monoclinic K₃Cr₂P₃S₁₂ (No. 14) was studied in rev-vdW-DF2 (remark: it relaxed far from the starting structure), where its volume per atom equals 25.7 Å³/atom. In experiments on it, the volume is 26.15 Å³/atom (diffraction).
Within PET-OMat (a learned potential that was trained on PBE), at its own relaxed structure and not DFT's, CrB-type ZrPd is found to have a volume per atom of 19.1 Å³/atom.
Ti2AlC MAX phase (P63/mmc) was studied in optB86b-vdW, where its volume per atom equals 13.8 Å³/atom.
C15 ZrCo2 (Fd-3m) was studied in PET-OMATPES (a learned potential that was trained on r2SCAN), at its own relaxed structure and not DFT's, where its volume per atom equals 14.0 Å³/atom. In experiments on it, the volume is 13.89 Å³/atom (diffraction).
Within rVV10, ferroelectric LiTaO₃ is found to have a volume per atom of 10.8 Å³/atom. In the lab, it shows a volume of 10.57 Å³/atom (293 K, diffraction).
Within HSE06+D3, monoclinic Cu₂O(SO₄) (No. 12) is found to have a volume per atom of 11.7 Å³/atom. Measurements on Cu2O(SO4) (C2/m) find a volume of 11.94 Å³/atom (diffraction).
L21 Ni₂ZrAl was studied in rev-vdW-DF2, where its volume per atom equals 14.2 Å³/atom.
Within r2SCAN+D4, rhombohedral BiSbTeSe₂ (No. 160) is found to have a volume per atom of 30.2 Å³/atom.
Within DFT-PBEsol, B11 TiAu (No. 129) is found to have a volume per atom of 16.4 Å³/atom. In the lab, TiAu (Pm-3m) shows a volume of 17.23 Å³/atom (diffraction).
B20 FeGe was studied in vdW-DF3-opt2, where its volume per atom equals 12.4 Å³/atom. Experimentally, FeGe (P213) has a volume of 12.89 Å³/atom (diffraction).
Within rev-vdW-DF2, orthorhombic CeTe₃ (No. 63) is found to have a volume per atom of 30.9 Å³/atom. When CeTe3 (Ama2) is measured, the volume is 31.13 Å³/atom (diffraction).
Within DFT (r2SCAN), chalcopyrite-type ZnGeP₂ is found to have a volume per atom of 19.9 Å³/atom. As measured, it has a volume of 20.05 Å³/atom (diffraction).
Within r2SCAN0, hexagonal La₃CuGeSe₇ (No. 173) is found to have a volume per atom of 25.8 Å³/atom. In experiments on it, the volume is 25.46 Å³/atom (diffraction).
Within HSEsol, cubic LaRu₄Sb₁₂ (No. 204) is found to have a volume per atom of 22.9 Å³/atom.
Within vdW-DF2, monoclinic ordered Ba₀.₆Sr₀.₄TiO₃ (No. 12) is found to have a volume per atom of 13.3 Å³/atom.
huanzalaite (MgWO₄) was studied in r2SCAN+D4, where its volume per atom equals 10.8 Å³/atom. As measured, MgWO4 (P2/c) has a volume of 11.00 Å³/atom (diffraction).
ZrIrSn (P-62c) was studied in DFT-PBEsol, where its volume per atom equals 18.8 Å³/atom. Measurements on ZrIrSn (P-62m) find a volume of 18.88 Å³/atom (diffraction).
Within HSE06+D3, Dy3Ga5O12 (Ia-3d) is found to have a volume per atom of 11.3 Å³/atom. Experimentally, it has a volume of 11.65 Å³/atom (300 K, diffraction).
Within r2SCAN+D3, hexagonal Zr₅Ge₃ (No. 193) is found to have a volume per atom of 19.6 Å³/atom.
Within r2SCANh, orthorhombic GeS is found to have a volume per atom of 22.2 Å³/atom. In the lab, it shows a volume of 20.54 Å³/atom (diffraction).
epsilon-TeI₄ was studied in OFR2, where its volume per atom equals 42.1 Å³/atom.
Cs2Hg3S4 (Ibam) was studied in HSEsol, where its volume per atom equals 28.8 Å³/atom. As measured, it has a volume of 29.19 Å³/atom (293 K, diffraction).
Within B3LYP, rock-salt SrS (No. 225) is found to have a volume per atom of 28.5 Å³/atom. Measurements on it find a volume of 27.14 Å³/atom (diffraction).
monoclinic HfO₂ was studied in PET-MAD (a learned potential that was trained on r2SCAN), at its own relaxed structure and not DFT's, where its volume per atom equals 11.6 Å³/atom. In experiments on it, the volume is 11.53 Å³/atom (diffraction).